hafnon (HfSiO4): calculated and measured properties

Lattice constant c
- calculated, DFT-PBEsol: 5.961 Å
- calculated, DFT (LDA): 5.922 Å
- calculated, DFT-PBE: 6.014 Å
- calculated, DFT-r2SCAN: 5.966 Å
- calculated, DFT-HSE06: 5.947 Å
- measured: 5.963 Å (zircon-type tetragonal, earlier structure determination)

Volume
- calculated, DFT-r2SCAN: 10.75 Å³/atom
- calculated, DFT-PBE: 11.06 Å³/atom
- calculated, SevenNet-0 (machine-learned potential): 10.98 Å³/atom
- calculated, r²SCAN+U: 10.78 Å³/atom
- calculated, WC: 10.72 Å³/atom
- calculated, DFT (LDA): 10.48 Å³/atom
- calculated, PBE0: 10.78 Å³/atom
- calculated, revTPSS: 10.83 Å³/atom
- calculated, DFT-PBEsol: 10.76 Å³/atom
- calculated, BLYP: 11.28 Å³/atom
- calculated, PET-OMAD-S (machine-learned potential): 10.72 Å³/atom
- calculated, MS1: 10.75 Å³/atom
- calculated, GAM: 10.92 Å³/atom
- calculated, DFT-HSE06: 10.79 Å³/atom
- measured: 10.73 Å³/atom (diffraction)

Density
- calculated, DFT (LDA): 7.13 g/cm³
- calculated, DFT-PBEsol: 6.956 g/cm³
- calculated, r²SCAN0: 7.04 g/cm³
- calculated, DFT-PBE: 6.766 g/cm³
- calculated, r²SCANh: 6.99 g/cm³
- calculated, r²SCAN+U: 6.95 g/cm³
- calculated, SCAN: 7.02 g/cm³
- calculated, DFT-r2SCAN: 6.95 g/cm³
- calculated, r²SCAN+rVV10: 6.99 g/cm³
- calculated, PBE0: 6.94 g/cm³
- calculated, DFT-HSE06: 6.94 g/cm³
- measured: 7 g/cm³ (tetragonal, 298 K)
- measured: 6.97 g/cm³ (zircon type (hafnon), synthetic)

Young's modulus
- calculated, PET-OMAD-S (machine-learned potential): 278 GPa
- calculated, SevenNet-0 (machine-learned potential): 256.6 GPa
- calculated, DFT-HSE06: 294 GPa
- calculated, DFT-PBEsol: 287.7 GPa
- calculated, MACE-MPA-0 (machine-learned potential): 272.2 GPa
- calculated, r²SCAN+U: 296 GPa
- calculated, r²SCAN+rVV10: 299 GPa
- calculated, DFT-r2SCAN: 296 GPa
- calculated, DFT-PBE: 267 GPa
- measured: 297 GPa (powder, nanoindentation)

Lattice constant a
- calculated, DFT-HSE06: 6.56 Å
- calculated, DFT-PBEsol: 6.561 Å
- calculated, DFT-PBE: 6.646 Å
- calculated, DFT-r2SCAN: 6.556 Å
- calculated, DFT (LDA): 6.524 Å
- measured: 6.573 Å (hafnon)
- measured: 6.572 Å (hafnon (zircon type), synthetic)
- measured: 6.58 Å (hafnon, zircon type, X-ray diffraction)

Formation energy
- calculated, r²SCAN+D3(BJ)-ATM: -3.482 eV/atom
- calculated, r²SCANh: -3.485 eV/atom
- calculated, MACE-MPA-0 (machine-learned potential): -3.371 eV/atom
- calculated, DFT-PBEsol: -3.312 eV/atom
- calculated, MACE-MPA-0+D3(BJ) (machine-learned potential): -3.445 eV/atom
- calculated, SevenNet-l3i5 (machine-learned potential): -3.189 eV/atom
- calculated, DFT-r2SCAN: -3.457 eV/atom
- calculated, PBE0: -3.318 eV/atom
- calculated, DFT (LDA): -3.625 eV/atom
- calculated, DFT-PBE: -3.138 eV/atom
- calculated, DFT-HSE06: -3.307 eV/atom
- calculated, the RPA on formation and cohesion (on r²SCAN's orbitals): -3.45 eV/atom
- calculated, LAK: -3.549 eV/atom
- calculated, PW91: -3.269 eV/atom
- measured: -2050 kJ/mol, or -3.542 eV/atom (formation enthalpy, powder, 298 K, drop solution calorimetry)
- measured: -2050.6 kJ/mol, or -3.5422 eV/atom (formation enthalpy, hafnon (zircon structure), 298 K, drop solution calorimetry)

Static dielectric constant
- calculated, DFT-r2SCAN: 11.6
- calculated, DFT-PBE: 12.49
- calculated, r²SCAN+D3(BJ): 11.48
- calculated, DFT-PBEsol: 11.84
- calculated, r²SCANh: 11.3
- calculated, DFT-HSE06: 11.3
- calculated, DFT (LDA): 11.36
- calculated, r²SCAN0: 10.8
- calculated, PBE0: 11.2
- calculated, r²SCAN+rVV10: 11.5
- measured: 9.71 (powder, LCR meter at 1 MHz)